Computed values

Formula  Symmetry  Case  Functional  Remark  Result  experiment
InAl8(100) surface  I4/mmm, No. 139  d_slab = 4.4 Å  DFT (LDA)  doubtful: it includes the strain energy of another functional's geometry  surface formation energy 1.09 J/m²  -
Ti2TaMo3  P3m1, No. 156  -  HSE03  -  D(E) averaged from about 0.4 eV below to about 0.4 eV above E_F 0.825 states/eV per atom  -
MgYPdAu(110) surface  F-43m, No. 216  d_slab = 4.8 Å  hybrid DFT (HSE06)  -  work function φ 3.11 eV  -
SmScSi  I4/mmm, No. 139  -  DFT (PBEsol)  -  cell volume per atom 23.5 Å^3/atom  volume = 23.48 Å³/atom (diffraction)
MgO  -  -  hybrid DFT (HSE06)  -  cell volume per atom 9.3 Å^3/atom  volume = 9.31 Å³/atom (296 K, diffraction)
Fe2SiGe  P21  -  DFT (PBEsol)  -  cell volume per atom 11.5 Å^3/atom  -
Li2Ba2SbBi  P-6m2, No. 187  substitutional As impurity at the Bi site (As_Bi), 1 in every 4 substituted  rev-vdW-DF2  -  ΔE_sub -0.35 eV  -
Cd3HgZn2Te6  Pm, No. 6  neutral Zn monovacancy (V_Zn) (site 2 of 2), 24-atom supercell, referenced to the pure elements  SevenNet-l3i5 (machine-learned potential)  -  defect formation enthalpy ΔH_f 1.36 eV  -
Ge4Se3Te  Pmn2_1, No. 31  -  hybrid DFT (HSE06)  -  calculated maximum gap around the Fermi energy 1.080 eV; calculated energy gap between occupied and unoccupied states 1.080 eV  -
delafossite AgAlO2  R-3m  S substituting for O, 1 in 26  r2SCAN+D4  doubtful: the cell isn't fully relaxed  ΔE_sub 3.94 eV  -
Cu2CdGeSe2S2  Fmm2  -  DFT (PBEsol)  doubtful: the gap is so narrow that the bands may be crossed or inverted  calculated band gap E_g 0.14 eV  -
Ti5WZn2(100) surface  I4/mmm, No. 139  d_slab = 9.0 Å  hybrid DFT (HSE06)  -  calculated band gap E_g 0.00 eV  -
La3PdZn  -  film, in (110) orientation,, approximately 10 Å thick, indexed in the unit cell of the ordered structure  vdW-DF-C09  -  D(E) averaged from about 0.2 eV below to about 0.2 eV above E_F 1.007 states/eV per atom  -
TaCu4Zn5  P4/mmm, No. 123  neutral Cu-on-Ta antisite defect (Cu_Ta), simulation box of 40 atoms  r2SCAN+SOC  -  D(E) averaged from about 0.4 eV below to about 0.4 eV above E_F 0.294 states/eV per atom  -
HgZn2Te3  Imm2  -  MACE-MPA-0 (machine-learned potential)  without LO-TO splitting  highest-frequency Γ mode without LO–TO splitting 163 cm^-1  -
In2GaSe2S  P3m1, No. 156  neutral In monovacancy (V_In) (next to 1 Ga and 3 S), simulation box of 36 atoms  rVV10  -  average outward displacement of the defect's nearest neighbors -0.216 angstrom; maximum host-atom displacement Δr_max 0.615 angstrom  -